MgPdGa in I4mm, tetragonal; MACE-MPA-0 (machine-learned potential); stiffness matrix element C44: 54.72 GPa; Poisson's ratio from the Hill-averaged bulk and shear moduli: 0.338
CaV2O5 in Pmmn, orthorhombic; r2SCAN (remark: not the ground state); cell parameter a: 3.568 angstrom; lattice parameter b: 11.30 angstrom; c-axis lattice parameter: 4.959 angstrom; vs observed: a = 3.6 Å (X-ray diffraction, on the paper's own axes)
YMn6Ge6 in P6/mmm, hexagonal; r2SCAN; cell parameter a: 5.164 angstrom; c-axis lattice parameter: 8.184 angstrom; D_calc: 7.505 g/cm³; avg. NN distance rNN: 2.550 angstrom; smallest interatomic separation: 2.518 angstrom; vs observed: a = 5.233, c = 8.153 Å
Ca3YZr2N6 in C2/m; PBEsol (remark: without LO-TO splitting); highest optical phonon frequency at Γ: 571 1/cm
Rb2PBr5 in I4mm, tetragonal; WC (remark: doubtful: it includes the strain energy of another functional's geometry); formation energy per atom: -1.29 eV/atom
CuAl2-type Ta2Ni(100) surface in I4/mcm, tetragonal, 6.2 Å thick; mBEEF; N(E) within ~0.2 eV of EF: 1.115 states/eV per atom
Sn2HgS3 in I4/mmm, tetragonal, neutral Sn antisite on the S site (Sn_S) (next to 4 Hg and 2 Sn), supercell size: 30 atoms; r2SCAN; average outward displacement of the defect's nearest neighbors: 0.028 angstrom; maximum host-atom displacement Δr_max: 0.331 angstrom
MnFe6Ga6 in Immm, orthorhombic, neutral Fe vacancy (V_Fe) (site 2 of 2), 26-atom supercell, elemental reference states; HSE06 (remark: doubtful: it includes the strain energy of another functional's geometry); E_form: 1.53 eV
6H-Ba3SrTa2O9, neutral Ta vacancy (V_Ta), 30-atom supercell, elemental reference states; LDA (remark: doubtful: it includes the strain energy of another functional's geometry); E_form: 17.05 eV
GaAl5As3Sb3 in P3m1, trigonal, substitutional Ge impurity at the As site (Ge_As) (next to 1 Al and 3 Ga), 1-in-12 replacement; r2SCAN+SOC; substitution energy E_sub: 1.26 eV
Nb2WCrC2 in P4mm, tetragonal, neutral Cr vacancy (V_Cr), 24-atom supercell, elemental reference states; r2SCAN; E_form: 2.38 eV
silicon carbide (SiC) in P3m1, trigonal, substitutional Cu impurity at the Si site (Cu_Si) (site 5 of 5), 1-in-35 replacement; r2SCAN+rVV10; substitution energy E_sub: 5.30 eV